compound	symmetry	case	experimental value	theory	result
β-zirconium monosilicide	Cmcm	-2% uniaxial strain along [001]	unstrained ZrSi (Cmcm): volume = 17.49 Å³/atom (diffraction)	HSE	average volume per atom 17 A^3/atom
C23H6F10O2S2	P-1	-	a = 8.852, b = 9.699, c = 13.129 Å (293 K, X-ray diffraction, on the paper's own axes)	rVV10	lattice constant a 8.793 angstrom; unit-cell edge length b 9.435 angstrom; c-axis length 12.84 angstrom; ρ_calc 1.936 g/cm³; mean nearest-neighbor separation 1.324 angstrom; minimum first-shell coordination distance d_min of F 1.352 angstrom